We ran optB88-vdW on PbSe$_{4}$Sn$_{3}$ (Cmmm, #65) and found that its average volume per atom is 28 Å^3/atom. When NiRuSc$_{2}$ (P4/mmm, #123) is calculated with RPA@PBEsol (remark: doubtful: it includes the strain energy of another functional's geometry), the formation energy from the elements is -0.6 eV/atom. We ran WC on Bi$_{2}$O$_{6}$SnSr (R3, #146) (at 4 gigapascals) and found that its theoretical direct gap E$_{g}$,dir is 2.848 eV. We ran DFT-PBEsol on BeCd$_{2}$S$_{2}$Se$_{2}$Zn (Pm, #6) and found that its hole effective mass (harmonic mean over directions) is 0.352 m_e, its isotropic shear modulus μ (Hill approximation) is 24.47 GPa, its Hill-averaged Young's modulus is 65.26 GPa, its highest Γ-point phonon frequency of the simulation cell is 547.1 cm^-1, its ΔE$_{mix}$ vs. Pmc21 BeCdSSe and Pmc21 ZnCdSSe is 8.484 meV per atom and its Poisson's ratio (Hill) is 0.334. We ran M06-2X on wurtzite-derived Mg$_{2}$N$_{3}$P and found that its theoretical band-gap energy is 7.9 eV. Experiment gives Mg2N3P (Cmc21) a band gap of 5.0 eV (powder, diffuse reflectance). When AlGa$_{3}$Ge$_{2}$Rb$_{4}$Si$_{2}$ (Imm2, #44) (uniaxial [001] strain of +0.8%) is calculated with DFT (r2SCAN) (remark: without LO-TO splitting), the top zone-centre optical mode is 432 cm^-1. We ran DFT (r2SCAN) on triclinic ZnMgSi2Sb3P (P1, #1) (uniaxially strained by +1.6% along [001], zero transverse strain) and found that its theoretical direct gap E$_{g}$,dir is 0.999 eV. When Ag$_{2}$GaLuS$_{4}$ (I-4, #82) is calculated with MACE-MPA-0 (machine-learned potential), the lowest Γ-point phonon frequency excluding acoustic modes (imaginary reported as negative) is 37.36 cm^-1. When Al$_{3}$InP$_{2}$Sb$_{2}$ (P-4m2, #115) is calculated with DFT (LDA), the second-order elastic constant C$_{13}$ is 50.18 GPa, the second-order elastic constant C$_{33}$ is 95.74 GPa, the second-order elastic constant C$_{44}$ is 43.67 GPa, the Poisson's ratio (Hill) is 0.278, the hardness (Vickers, empirical estimate) is 5.172 GPa and the longitudinal sound speed in the polycrystalline material is 5.227 km/s. We ran DFT-PBEsol on AsB$_{4}$PSb$_{2}$ (I-42m, #121) and found that its lowest Γ-point phonon frequency excluding acoustic modes (imaginary reported as negative) is 162.4 cm^-1. We ran DFT-PBEsol on CdHgSe$_{8}$Zn$_{6}$ (P3m1, #156) and found that its average volume per atom is 24 Å^3/atom. When Heusler Co$_{2}$GaMn is calculated with DFT (r2SCAN), the average volume per atom is 11 Å^3/atom. When NaRhSe$_{2}$ (R-3m, #166) is calculated with DFT (r2SCAN), the hole effective mass (harmonic mean over directions) is 1.643 m_e. We ran DD-RSH-CAM on Al$_{3}$AsGaP$_{3}$ (P3m1, #156) and found that its theoretical direct gap E$_{g}$,dir is 2.522 eV. When Cd$_{2}$HgSTe$_{2}$ (Cm, #8) is calculated with hybrid DFT (HSE06), the theoretical direct gap E$_{g}$,dir is 0.884 eV. When AlHfNaO$_{4}$ (I-4, #82) is calculated with hybrid DFT (HSE06), the theoretical band-gap energy is 5.7 eV.